Computed values

Formula	Space group	Functional	Average volume per atom [Å³ per atom]	measured
In2IrBa	Cmcm, orthorhombic	r²SCAN	26.3	volume 25.71 Å³/atom (diffraction)